Computed values

r²SCAN gives CoNbSn (space group P-62m, No. 189) a mean atomic volume of 16.2 A^3/atom. Experimentally, CoNbSn (F-43m) has a volume of 17.53 Å³/atom (diffraction).
vdW-DF3-opt2 predicts that joséite-B (Bi4STe2) has a mean atomic volume of 32.4 A^3/atom.
HSE06+D3(BJ) predicts that C4H10F4GeS2 (space group P21/c) (at 3 GPa) has a mean atomic volume of 8.9 A^3/atom. Experimentally, C4H10F4GeS2 (P21/c) at ambient pressure has a volume of 10.28 Å³/atom (120 K, diffraction).
r²SCAN gives AgAlMgSe3 (space group Cm, No. 8) (Cm configuration, 71% heteroatomic pairs) a mean atomic volume of 25.2 A^3/atom.
PBEsol gives Cu2Ga4VZr (space group P4mm, No. 99) (uniaxial [100] strain of +1.5%) a mean atomic volume of 15.0 A^3/atom.
rVV10 predicts that Al2Se5 (space group C2/m) (at 3 GPa) has a mean atomic volume of 23.4 A^3/atom.
LDA predicts that Au3Ta (space group P-6m2, No. 187) has a mean atomic volume of 16.6 A^3/atom.
rVV10 predicts that C10H2Cl2O2S2 (space group C2/c) has a mean atomic volume of 13.8 A^3/atom.
r2SCAN+rVV10 gives In4Al2N5P (space group P3m1) a mean atomic volume of 15.0 A^3/atom.
PET-MAD-S 1.6 (machine-learned potential) gives I6Rb2Se (space group Fm-3m, No. 225) a mean atomic volume of 41.8 A^3/atom.
MACE-MPA-0 (machine-learned potential) gives h-Al2Ti a mean atomic volume of 15.8 A^3/atom. Experimentally, it has a volume of 16.09 Å³/atom (diffraction).
PET-OMat-S+D3(BJ) (machine-learned potential) gives C18H10F3NO6S4 (space group P-1, No. 2) a mean atomic volume of 11.7 A^3/atom. Experimentally, it has a volume of 11.74 Å³/atom (300 K, diffraction).
MACE-MPA-0 (machine-learned potential) predicts that Fe3Pd4 (space group R3, No. 146) has a mean atomic volume of 14.3 A^3/atom.
optB88-vdW gives La2SiBr2 (space group R-3m) a mean atomic volume of 33.6 A^3/atom.
r²SCAN predicts that Al4FeIr2 (space group I4/mmm, No. 139) has a mean atomic volume of 14.3 A^3/atom.
PBEsol gives Mo2Ru2W (space group I4mm, No. 107) a mean atomic volume of 14.9 A^3/atom.
r²SCAN gives TiTa2NiSi4 (space group Pm) a mean atomic volume of 14.6 A^3/atom.
r²SCAN gives Cd5Mg2STe6 (space group Cm) a mean atomic volume of 33.1 A^3/atom.
PBEsol predicts that PbCdSn2TeSe3 (space group C2) has a mean atomic volume of 27.1 A^3/atom.
vdW-DF2 gives AuInNi8Sn2 (space group P3m1, No. 156) (under 16 GPa) a mean atomic volume of 13.7 A^3/atom.
PET-MAD-S 1.6 (machine-learned potential) gives F3GaNb (space group Pm-3m, No. 221) a mean atomic volume of 15.4 A^3/atom.
PET-OMat-S (machine-learned potential) gives yttrium hexaboride (space group Pm-3m, No. 221) a mean atomic volume of 9.8 A^3/atom.
r²SCAN predicts that Ag5Pt3 (space group Cmmm, No. 65) has a mean atomic volume of 16.4 A^3/atom.
r²SCAN predicts that BiSb3S3Te3 (space group Imm2) has a mean atomic volume of 28.2 A^3/atom.